First-principles data

formula; space group; system; functional; remark; result; measured
K2CaCl4; I4/mmm; -; PET-MAD-S 1.6+D3(BJ) (machine-learned potential); -; volume 31.3 Å³/atom; -
Cu6InSn; P-6m2; +1.5% biaxial strain in the (0001) plane; optPBE-vdW; -; volume 15.1 Å³/atom; -
rhombohedral Ag2 Ga1 La4 Zn1; R3m; R3m order with 25% unlike pairs; BEEF-vdW; -; density of states within about 0.4 eV of the Fermi level 1.046 states/eV per atom; -
tetragonal Al2 In5 Sb7; I-4m2; -; r²SCAN; -; volume 33.5 Å³/atom; -
cubic F6 Hf1 Ta1; Fm-3m; on the lattice of HfVF6; PBEsol; doubtful: a missing or small moment may come from starting with too little spin, or none; "density of states within about 0.2 eV of the Fermi level 0.898 states/eV per atom; elastic constant C11 361.3 GPa; elastic constant C12 29.90 GPa; elastic constant C44 -25.06 GPa"; -
Ba2Pt4In3Ga; P-4m2; -; r²SCAN; -; formation energy -0.79 eV/atom; -
trigonal As1 B1 Ca1 O5; P3121; -; SevenNet-l3i5 (machine-learned potential); without LO-TO splitting; highest zone-center phonon frequency 1142 cm-1; -
rhombohedral Cr1 Mo3 N4; R-3m; -; SCAN+rVV10; doubtful; "density of states within about 0.2 eV of the Fermi level 0.475 states/eV per atom; largest spin moment on one atom 2.703 μB"; -
monoclinic Mg2 P4 Sr3; C2/m; +2% biaxial strain in the (100) plane; LAK; -; calculated band gap 0.37 eV; -
Cd7ZnSeTe7; R3m; -2% biaxial strain in the (0001) plane; MACE-MPA-0 (machine-learned potential); -; "energy relative to the unstrained cell 6.003 meV/atom; mean in-plane stress, positive in tension -1.408 GPa"; -
monoclinic Al1 Ni3 Pd3 Pt1; C2/c; -; r²SCAN; -; net magnetic moment 0.33 μB/atom; -
cubic Mn3Ga; Fm-3m; -; LDA; -; net magnetic moment 0.03 μB/atom; Mn3Ga (cubic D0_3, Fm-3m): saturation moment per atom = 0.133 μB (film, 300 K, on V-buffered MgO, possible atomic disorder)
zinc-blende ZnSe; F-43m; -; PBEsol; -; "shear modulus (Hill average) 28.81 GPa; Young's modulus (Hill average) 75.38 GPa; elastic constant C11 89.38 GPa; elastic constant C12 53.53 GPa; elastic constant C44 39.61 GPa"; shear modulus = 29.1 GPa, Young's modulus = 67 GPa (zincblende), C11 = 85.9 GPa (zinc blende), C12 = 50.6 GPa (zinc blende), C44 = 40.6 GPa (zinc blende)
Ta2Co3Ag2; R3m; -; PBEsol; -; volume 14.5 Å³/atom; -
tetragonal Al2 Mn1; P4/mmm; spins 120° spiral; LDA; doubtful; volume 15.0 Å³/atom; -
orthorhombic Hg2 In1 Rb1 Te4; I222; -; MGGAC; -; hole mass (harmonic mean over directions) 1.166 m_e; -
tetragonal Ag1 Ga1 Mn2 Se4; I-42m; -; HSE06; not the ground state; largest spin moment on one atom 4.507 μB; -
cubic Co1 Ti1; Pm-3m; +2% biaxial strain in the (110) plane, other dimensions held; PBEsol+SOC; -; net magnetic moment 0.37 μB/atom; -
rhombohedral F6 Ga1 Ru1; R-3; -; HSE06; -; formation energy -2.31 eV/atom; -
triclinic Co2 Cu1 V1 Zr2; P1; -; PBEsol; -; formation energy -0.25 eV/atom; -
tetragonal S2 Se1 Sn5 Te2; I4mm; on the lattice of Ge5S2SeTe2; LAK; -; "reflectance at 589 nm 59.88 %; refractive index at 589 nm 4.112; extinction coefficient at 589 nm 3.856; refractive index at 193 nm 1.135; extinction coefficient at 193 nm 1.933"; -
hexagonal tungsten mononitride (WN); P63mc; +1.6% biaxial strain in the (0001) plane; PET-OMAD-S (machine-learned potential); -; volume 10.2 Å³/atom; unstrained WN (P-6m2): volume = 10.23 Å³/atom (diffraction)
triclinic Ba2 Na2 O2 S4 U1; P-1; -; r²SCAN; -; static dielectric constant 12.9; -
orthorhombic Al1 N1 S2 Zn2; Cmc21; -; SevenNet-0+D3(BJ) (machine-learned potential); -; bulk modulus 93 GPa; -
monoclinic C6 F6; P21/c; -; r2SCAN+D3(BJ); -; mean electron effective mass 0.68 m_e; -
CdZrSi2O7; C2; -; MACE-MPA-0 (machine-learned potential); -; "shear modulus (Hill average) 38.06 GPa; Young's modulus (Hill average) 104.4 GPa; Poisson's ratio (Hill average) 0.372; longitudinal speed of sound in a polycrystal 6.527 km/s; transverse speed of sound in a polycrystal 2.951 km/s; elastic Debye temperature 423.1 K"; -
orthorhombic Au5 Ni4 Pd1; Cmmm; -; HSE06; -; "density of states within about 0.2 eV of the Fermi level 0.222 states/eV per atom; spin polarisation near the Fermi level -10.73 %; largest spin moment on one atom 1.029 μB"; -
rhombohedral Al1 In1 N5 Sc3; R3m; at 6 GPa; r²SCAN; -; change in volume -2.593 %; -
cubic Cr1 Pd12; Im-3; -; PBEsol; not the ground state; "density of states within about 0.4 eV of the Fermi level 1.444 states/eV per atom; spin polarisation near the Fermi level 21.04 %; shear modulus (Hill average) 54.18 GPa; Young's modulus (Hill average) 148.0 GPa; elastic constant C11 277.8 GPa; elastic constant C12 137.9 GPa"; -
monoclinic Ca1 P4 Sc2 Ti1; P2/m; -; MACE-MPA-0 (machine-learned potential); -; formation energy -1.21 eV/atom; -
CaMgPd2Si2; P-3m1; +0.5% uniaxial strain along [11-20]; r²SCAN; -; "density of states within about 0.2 eV of the Fermi level 0.391 states/eV per atom; energy relative to the unstrained cell 0.237 meV/atom; uniaxial stress, positive in tension 0.730 GPa"; -
tetragonal Fe4 Ni3; I4/mmm; -3.6% uniaxial strain along [001], other dimensions held; PBEsol; -; calculated band gap 0.00 eV; -